Calculated properties

compound	space group	system	functional	remark	result	experiment
CuAuSb	No. 25	(010) facet, 10.5 Å film	PBEsol	-	density of states N(E) averaged over approximately EF ± 0.2 eV 0.351 states/eV per atom	-
Ge4SOSeTe	Pm	-	rVV10	-	frequency of the highest optical mode at Γ in the computed cell 466.2 cm^-1	-
HfTi5N6	C2/m	-	PBE	doubtful: it includes the strain energy of another functional's geometry	heat of formation -1.91 eV per atom	-
ordered LiTa0.5Nb0.5O3	No. 146	neutral Vac(Li) (site 1 of 2), 40-atom cell, from the pure elements	PBEsol	-	formation enthalpy 5.16 eV	-
Sc3LuS4	No. 221	-	r2SCAN	-	volume 18.1 Å³/atom	-
NiAs-type BiPt	No. 194	neutral Vac(Pt), 48-atom cell, Bi-rich	PBEsol	-	formation enthalpy 0.10 eV	-
GaAs	-	Si(As), 1 in 16	PBE	-	substitutional energy 1.30 eV	-
NbTi4N5	No. 71	(001) facet, 22.6 Å film	PBEsol	-	γ_surf 2.85 J/m2	-
NiZnSb	F-43m	(110) surface, 4.1 Å film	PBEsol	-	γ_surf 1.06 J/m2	-
InGa2P3	Imm2	(010) surface, 11.8 Å film	r2SCAN	doubtful: it includes the strain energy of another functional's geometry	γ_surf 0.85 J/m2	-
GaB5As6	No. 8	-	r2SCAN+D3(BJ)-ATM	doubtful: it includes the strain energy of another functional's geometry	heat of formation -0.04 eV per atom	-
Ca2WSeO8	I-4	-	PBE	-	polycrystalline transverse sound velocity 2.623 km s⁻¹; elastic Debye temperature θD 368.7 K	-
AlNaGe	No. 129	-	MS2	doubtful: it includes the strain energy of another functional's geometry	heat of formation -0.19 eV per atom	-
SnSSe	No. 74	neutral Sn(Se), 24-atom cell, from the pure elements	r2SCAN	-	formation enthalpy 1.58 eV	-
NbTi2CN2	No. 44	(010) facet, 6.4 Å film	r2SCAN	doubtful	density of states N(E) averaged over approximately EF ± 0.2 eV 0.336 states/eV per atom	-
ordered Hf0.5Zr0.5O2	No. 88	(110) facet, 3.6 Å film	PBEsol	-	IP 6.13 eV	-
La2O2S	No. 12	neutral Vac(O), under +1.2% of biaxial strain in the (10-10) plane, 30-atom cell, from the pure elements	PBE+D3(BJ)	doubtful: it includes the strain energy of another functional's geometry	formation enthalpy 6.32 eV	-
ordered Ge0.5SiSn0.5C	No. 8	(010) facet, 6.9 Å film	optB86b-vdW	doubtful: it includes the strain energy of another functional's geometry	γ_surf 1.42 J/m2	-
CoVZr2H6	No. 38	Hf(Zr) (site 2 of 2), 1 in 6	revPBE	-	density of states N(E) averaged over approximately EF ± 0.4 eV 0.414 states/eV per atom; spin polarisation of the electronic states near the Fermi level -13.70 %; net spin magnetisation per cell 3.95 μB; highest spin moment of any atom 1.069 μB	-
MgCdSn2O6	R3	-	PBEsol	-	conduction-band effective mass 0.22 m_0	-
AlW3C2	No. 194	-	PBEsol	doubtful: it includes the strain energy of another functional's geometry	heat of formation 0.08 eV per atom	-
AlMo2Li3O6	No. 12	(100) facet, 9.0 Å film	LDA	-	average nearest-neighbor distance ⟨dNN⟩ 1.919 Å; z_max − z_min of the slab's atomic positions 7.585 Å; separation of the closest pair of atoms 1.781 Å	-
Al2NP	No. 156	(11-20) facet, 7.0 Å film	r2SCAN	-	electron affinity χ 3.57 eV	-
MnP-type CrAs	-	(100) facet, 5.6 Å film	r2SCAN	doubtful: the cells may differ in a second way, such as a distortion that only some of them made, so their differences needn't come from the stated change	net spin moment 1.50 μB per atom	-
MnP-type PtSi	-	-	PBEsol	-	volume 14.8 Å³/atom	volume = 14.95 Å³/atom (diffraction)
Cr2NCl	No. 156	(11-20) facet, 6.3 Å film	PBE	doubtful	density of states N(E) averaged over approximately EF ± 0.2 eV 0.790 states/eV per atom	-
GeSiN2O	P21	neutral O vacancy, 30-atom cell, from the pure elements	PBEsol	doubtful	formation enthalpy 4.36 eV	-
AuBiTe4	P2/m	(100) surface, 5.9 Å film	PBEsol	-	density of states N(E) averaged over approximately EF ± 0.2 eV 0.788 states/eV per atom	-
Nb2TaP3	No. 9	(010) facet, 14.1 Å film	PBEsol	-	average nearest-neighbor distance ⟨dNN⟩ 2.475 Å; z_max − z_min of the slab's atomic positions 13.11 Å; separation of the closest pair of atoms 2.360 Å	-
Al4Li5	No. 164	(10-10) facet, 15.4 Å film	PBE	-	density of states N(E) averaged over approximately EF ± 0.2 eV 0.268 states/eV per atom	-
zinc-blende ZnS	F-43m	(110) surface, 3.9 Å film	PBE	-	electron affinity χ 3.33 eV	electron affinity = 3.8 eV ((110) face, photoemission ionisation energy minus band gap)
Ti2AgZn	P4/mmm	(110) surface, 6.0 Å film	PBE	doubtful	work function Φ 4.04 eV	-